DFT results

Q: What does rev-vdW-DF2 give for the tin zinc oxide SnZnO₂ [R3̄m, rhombohedral]?
A: The calculated smallest direct gap is 0.764 eV.

Task: estimate the HSE result for HgZnSSe [R3m].
Answer: calculated smallest direct gap 0.807 eV

Task: estimate the revPBE result for Ru₄GeSi₃ [R3, rhombohedral].
Answer: calculated smallest direct gap 0.301 eV

Q: What does vdW-DF-cx give for the potassium sodium chloride K₂NaCl₃ [I4/mmm, tetragonal]?
A: The calculated smallest direct gap is 5.136 eV.

Q: What does HSEsol give for the magnesium zinc oxide MgZnO₂ [R3̄m, rhombohedral]?
A: The calculated smallest direct gap is 4.718 eV.
Experiment gives MgZnO2 (alloy, P63mc) a band gap of 4.5 eV (film).

Q: What does HSE give for Cs2CuAsBr6 [Fm-3m]?
A: The calculated smallest direct gap is 2.282 eV.

Q: What does GGA-PBE give for Tl2ZnSiS4 [C2/m] (on the lattice of Tl2ZnTiS4)?
A: The calculated smallest direct gap is 1.025 eV.

Q: What does GGA-PBE give for the cadmium zinc oxide CdZn₃O₄ [Cm, monoclinic]?
A: The calculated smallest direct gap is 0.319 eV.
Measurements on CdZn3O4 (alloy, P63mc) find a band gap of 2.46 eV (film, near-band-edge luminescence).

Q: What does revTPSS give for CdPbSeTe [R3m, rhombohedral]?
A: The calculated smallest direct gap is 1.274 eV.

Q: What does HSE06@PBE give for orthorhombic germanium monosulfide (+3.6% biaxial strain in the (100) plane, other dimensions held)?
A: The calculated smallest direct gap is 2.185 eV.
In experiments on unstrained GeS (Pnma), the smallest direct gap is 1.7 eV (single crystal, 20 K, photoreflectance).

Task: estimate the HSE result for the sodium lithium niobium oxide NaLiNb₂O₄ [P3̄m1, trigonal].
Answer: calculated smallest direct gap 2.392 eV

Task: estimate the PBE0@PBE result for the magnesium cadmium sulfide Mg₃CdS₄ [P4̄3m, cubic] (-3% biaxial strain in the (111) plane).
Answer: calculated smallest direct gap 4.424 eV

Q: What does HSE give for TlO₄Cl [F4̄3m, cubic]?
A: The calculated smallest direct gap is 6.290 eV.

Task: estimate the HSE06@PBE result for cadmium sulfate (CdSO₄) [Cmcm, orthorhombic] (on the lattice of CaSO4).
Answer: calculated smallest direct gap 5.281 eV

Q: What does GGA-PBE give for PbSiO₄ [Cmmm, orthorhombic] (on the lattice of HfSiO4)?
A: The calculated smallest direct gap is 0.669 eV.

Task: estimate the PBE0 result for zirconium silicate (ZrSiO₄) [P4̄m2, tetragonal].
Answer: calculated smallest direct gap 4.699 eV

Task: estimate the GGA-PBEsol result for hafnium silicate (HfSiO₄) [P4̄2₁m, tetragonal].
Answer: calculated smallest direct gap 3.064 eV

Task: estimate the optB88-vdW result for the indium gallium nitride InGa₄N₅ [R3m, rhombohedral].
Answer: calculated smallest direct gap 0.628 eV
When InGa4N5 (alloy, P63mc) is measured, the band gap is 2.66 eV (film, 45 nm, band-edge photoluminescence peak).

Task: estimate the PBEsol+D3 result for stannite Ag₂CdSnS₄.
Answer: calculated smallest direct gap 0.245 eV

Task: estimate the r2SCAN+D3(BJ) result for γ-Si3N4 [Fd-3m] (-0.8% biaxial strain in the (110) plane).
Answer: calculated smallest direct gap 3.959 eV
In the lab, unstrained Si3N4 (c (cubic), Fd-3m) shows a band gap of 4.8 eV.

Q: What does HSEsol give for Na12Au2CuAgO8 [Amm2]?
A: The calculated smallest direct gap is 2.920 eV.

Q: What does PBE+D3 give for In2SeS [P-6m2]?
A: The calculated smallest direct gap is 0.460 eV.

Task: estimate the GGA-PBEsol result for Ca₃SiS [P3m1, trigonal].
Answer: calculated smallest direct gap 0.758 eV

Q: What does HSE06@PBE give for the cadmium mercury zinc sulfide CdHgZn₂S₄ [P3m1, trigonal]?
A: The calculated smallest direct gap is 1.558 eV.

Task: estimate the GGA-PBE result for sodium tetrafluoroantimonate (NaSbF₄) [R3̄m, rhombohedral].
Answer: calculated smallest direct gap 3.689 eV

Task: estimate the HSE result for GeSi₇ [Pmm2, orthorhombic] (+4.5% shear strain between [100] and [010]).
Answer: calculated smallest direct gap 1.116 eV

Task: estimate the GLLB-SC result for TiSi₅N₈ [I4̄, tetragonal].
Answer: calculated smallest direct gap 4.489 eV

Q: What does PBE0@PBE give for corundum-type In2O3 [R-3c] (+1.5% biaxial strain in the (0001) plane)?
A: The calculated smallest direct gap is 3.260 eV.
Experimentally, unstrained In2O3 (bixbyite, Ia-3) has a band gap of 2.9 eV.

Task: estimate the PBE0@PBE result for zinc metastannate (ZnSnO₃) [C2/m, monoclinic] (+1.6% biaxial strain in the (100) plane).
Answer: calculated smallest direct gap 3.046 eV
Experimentally, unstrained ZnSnO3 (R-3) has an optical gap of 3.7 eV (at an unstated temperature, by optical absorption).

Task: estimate the PW91 result for strontium zirconate (SrZrO₃) [Amm2, orthorhombic].
Answer: calculated smallest direct gap 3.737 eV

Q: What does GGA-PBEsol give for LaYSe3 [P3m1]?
A: The calculated smallest direct gap is 1.609 eV.

Q: What does HSE06@PBE give for Ge2As2Te5 [P-3m1] (+2% biaxial strain in the (0001) plane, other dimensions held)?
A: The calculated smallest direct gap is 0.636 eV.